formula  symmetry  system  experiment  functional  remark  result
Li2PbTiSe4  Pmm2, orthorhombic  -  -  revPBE  -  DOS near E_F (about ±0.2 eV) 0.218 states/eV per atom
Ce3SnO8  C2/m  -  -  GGA-PBEsol  -  lowest zone-center optical phonon frequency (negative if imaginary) 84.27 cm^-1
Ga5P2As2Sb  I-4m2, tetragonal  -  -  GGA-PBEsol  -  enthalpy of formation -0.28 eV per atom
SnGeBi4Te8  C2/m, monoclinic  -  -  MACE-MPA-0 (machine-learned potential)  -  enthalpy of formation -0.09 eV per atom
WTiO4  Cmmm, orthorhombic  -  -  PET-OMat-S (machine-learned potential)  doubtful: it relaxed to a cell whose proportions differ from the given one's by over 8%; without LO-TO splitting  ω_max(Γ) 739 cm^-1
manganese telluride (MnTe)  P63/mmc, hexagonal  biaxially strained by -1% in the (0001) plane  MnTe (P63/mmc): ordered moment 4.62 μB (for Mn, at 2 K, by neutron diffraction, on a single crystal)  AM05  -  average v_F 3.229 10⁵ m/s; maximum site-projected spin moment 3.676 μ_B; E_strain 1.157 meV atom⁻¹; average in-plane stress (tensile positive) -0.743 GPa
Ge3BiGaTe6  R3m, rhombohedral  (0001) in-plane biaxial strain of +2.4%, no out-of-plane cell relaxation  -  rev-vdW-DF2  -  E_strain 8.759 meV atom⁻¹; average in-plane stress (tensile positive) 1.965 GPa
Sc4In3YN8  Pm  -1.6% biaxial strain in the (001) plane  -  GGA-PBEsol  -  harmonic mean of the directional hole effective masses 0.591 m0; E_strain 8.832 meV atom⁻¹; average in-plane stress (tensile positive) -7.254 GPa
YMoSe3  P3m1, trigonal  biaxially strained by +2.4% in the (0001) plane  -  PBE+D3(BJ)  -  net spin moment 0.39 μ_B/atom
Ba2OsAlO6  Fm-3m, cubic  -  -  MACE-MPA-0 (machine-learned potential)  not the ground state  longitudinal acoustic velocity (polycrystalline average) 5.765 km/s; polycrystalline transverse sound velocity 3.118 km/s; θ_D from elastic constants 443.0 K
Pd4GeSi  P-6m2, hexagonal  -  -  PET-OMat-S (machine-learned potential)  -  lowest zone-center optical phonon frequency (negative if imaginary) -99.16 cm^-1
BaTaPO2  P4/mmm, tetragonal  -  -  r²SCAN  -  DOS near E_F (about ±0.2 eV) 0.159 states/eV per atom